crystal & symmetry & system & measured & functional & result \\
\hline
tetragonal Cs2 F5 O1 V1 & No. 107 & gap: HSE06 & - & the Bethe-Salpeter equation (on r²SCAN's bands, from HSE06's gap) & optical gap (first bright exciton, based on the HSE06 fundamental gap) 2.75 eV \\
hexagonal Cs1 F3 O1 Ti1 & No. 189 & - & - & HSE06 hybrid DFT & calculated lowest direct bandgap 4.54 eV \\
LiMgNiBe3 & R3m & - & - & r2SCAN meta-GGA & calculated electronic band gap 0.00 eV \\
NaNbN2 & R-3m & - & - & r²SCAN+rVV10 & heat of formation -1.03 eV per atom \\
tetragonal Ca1 Cu2 N2 Na1 & No. 115 & - & - & r2SCAN meta-GGA & mean atomic volume 14.9 Å³ per atom \\
tetragonal Fe1 Sc2 Te2 & No. 122 & - & - & r2SCAN meta-GGA & magnetic moment per atom 0.00 Bohr magnetons per atom \\
orthorhombic Cl1 F6 O2 Sb1 & No. 35 & - & - & r²SCAN+rVV10 & magnetic moment per atom 0.00 Bohr magnetons per atom \\
L12 Pt3Sn & Pm-3m & - & volume 16.00 Å³/atom (diffraction) & DFT-LDA & mean atomic volume 15.8 Å³ per atom \\
tetragonal RbAu (rubidium auride) & No. 137 & - & RbAu (CsCl type, Pm-3m): density 6.78 g/cm³ & r2SCAN meta-GGA & ρ 6.40 g/cm³; energy relative to competing phases 12 meV per atom; cohesive energy 2.40 eV per atom; DOS(E$_F$) 0.41 per eV per atom \\
SrGaSi & P-6m2 & - & - & r2SCAN meta-GGA & mean atomic volume 23.8 Å³ per atom \\
hexagonal B1 Fe1 Nb1 & No. 189 & - & - & r²SCAN, from the optical spectrum & ω$_p$,intra 2.23 eV \\
cubic Ca1 Lu1 Pt1 Rh1 & No. 216 & - & - & r2SCAN meta-GGA & ρ 10.98 g/cm³; cohesive energy 5.28 eV per atom; DOS(E$_F$) 0.41 per eV per atom \\